At the GGA-PBEsol level, rhombohedral Ga₃AlN₃P (space group #160) (remark: without LO-TO splitting) shows a highest optical phonon frequency at Γ of 591 1/cm.

At the HSE level, BaZnPH (space group P3m1) shows a formation enthalpy of -0.8 eV per atom.

At the r²SCAN level, orthorhombic Ti₂N₂O (space group #36) (remark: doubtful) shows a directionally averaged hole effective mass (harmonic mean) of 2.052 m₀.

According to r²SCAN, tetragonal Bi₂O₂Se (bismuth oxyselenide) (space group #139) (under 2.5 GPa) has a volume of 18 Å³/atom. Experiment gives Bi2O2Se (I4/mmm) at ambient pressure a volume of 18.49 Å³/atom (diffraction).

At the r2SCAN+D3(BJ) level, orthorhombic S (sulfur) (space group #63) shows a lowest ω_opt(Γ) (< 0 if imaginary) of 62.47 1/cm.

At the HSE level, monoclinic ordered Sc₂Se₁.₅S₀.₅Te (space group #5) (+2% (010) biaxial strain) shows a calculated smallest valence-to-conduction band gap at the same k-point of 1.793 eV, a strain energy of 7.929 meV per atom and a mean in-plane stress σ∥ (positive = tensile) of 2.333 GPa.

According to MACE-MPA-0 (machine-learned potential), cubic IrPtAl₂ intermetallic (space group #225) has a formation enthalpy of -0.9 eV per atom.

At the LDA level, cubic Mn₃Co intermetallic (space group #221) (remark: doubtful) shows a density of electronic states g(E) within roughly 0.2 eV on either side of the Fermi level of 1.305 states/eV per atom, a Fermi velocity averaged over the Fermi surface of 2.988 10⁵ m/s, a GH of 169.4 GPa, a Hill Young's modulus EH of 434.6 GPa, a stiffness matrix element C11 of 463.1 GPa and a stiffness matrix element C12 of 268.5 GPa.

At the SevenNet-0 (machine-learned potential) level, rhombohedral lithium samarium sulfide (LiSmS₂) (space group #166) (+1.12% shear deformation between [0001] and [11-20]) (remark: without LO-TO splitting) shows a highest optical phonon frequency at Γ of 269 1/cm.

According to SevenNet-l3i5 (machine-learned potential), Hf2Zr2P (space group P-3m1) has a GH of 30.32 GPa, a Hill Young's modulus EH of 83.25 GPa, a stiffness matrix element C11 of 124.9 GPa, a stiffness matrix element C12 of 79.98 GPa, a stiffness matrix element C13 of 107.6 GPa and a stiffness matrix element C33 of 205.1 GPa.

According to GGA-PBEsol, K2RbLaI6 (space group R3) (remark: doubtful) has a directionally averaged hole effective mass (harmonic mean) of 1.112 m₀.

At the HSEsol level, cubic Ni₂Si (dinickel silicide) (space group #225) shows a calculated Eg of 0.0 eV. Experiment gives Ni2Si (Pnma) a band gap of 0 eV (metallic, no gap).

According to r2SCAN+rVV10, rhombohedral double perovskite Ba₂BiSbO₆ (at the lattice parameters of Sr₂BiSbO₆) has a calculated Eg of 2.5 eV.

According to r²SCAN, Hg3S2Se (space group Immm) (on the lattice of Cd3S2Se) has a calculated Eg of 0.0 eV.

According to vdW-DF2, B19 MoIr (space group Pmma) (+2% biaxial strain in the (001) plane) (remark: doubtful: differences from other cells or methods may come from unequal k-meshes, smearings or other settings) has a lowest ω_opt(Γ) (< 0 if imaginary) of 27.11 1/cm.

According to r²SCAN, triclinic manganese mercury telluride (Mn₃HgTe₄) (space group #1) (ε_[010] = -1.5%, uniaxial) has an ω_max(Γ) of the simulation cell of 191.9 1/cm, a largest on-site spin moment of 4.494 μB, a strain energy of 1.142 meV per atom and an applied uniaxial stress (σ > 0 for tension) of -0.742 GPa.

According to SevenNet-l3i5 (machine-learned potential), cubic VAu₃ intermetallic (space group #221) has a polycrystalline longitudinal sound velocity of 3.231 km s⁻¹, a transverse wave speed cT in a polycrystalline solid of 1.425 km s⁻¹ and an elastic Debye temperature θD of 184.2 K.

According to HSE, hexagonal NiB (nickel monoboride) (space group #194) has a density of electronic states g(E) within roughly 0.2 eV on either side of the Fermi level of 0.300 states/eV per atom and a Fermi velocity averaged over the Fermi surface of 6.814 10⁵ m/s.

At the GGA-PBEsol level, monoclinic Sn₅GeSi₃C₃ (space group #8) (+2% (010) biaxial strain) shows a volume of 21 Å³/atom.

According to r2SCAN+D3(BJ), trigonal PSCl (space group #156) has a directionally averaged hole effective mass (harmonic mean) of 0.786 m₀.

At the r2SCAN+rVV10 level, rhombohedral titanium aluminum oxide (TiAlO₃) (space group #148) shows a formation enthalpy of -3.2 eV per atom.

According to vdW-DF3-opt2, cubic TiOsCoGa intermetallic (space group #216) has a volume of 13 Å³/atom.

According to mBJ, tetragonal cesium thallium vanadium selenide (Cs₂TlVSe₄) (space group #121) (remark: doubtful) has a directionally averaged hole effective mass (harmonic mean) of 1.488 m₀.

According to MACE-MPA-0 (machine-learned potential), monoclinic Ga₂AlB₂Sb₅ (space group #8) has a GH of 26.03 GPa, a Hill Young's modulus EH of 68.37 GPa, a ν_VRH of 0.313, a Vickers hardness HV from an empirical formula of 3.930 GPa, a polycrystalline longitudinal sound velocity of 4.218 km s⁻¹ and a transverse wave speed cT in a polycrystalline solid of 2.200 km s⁻¹.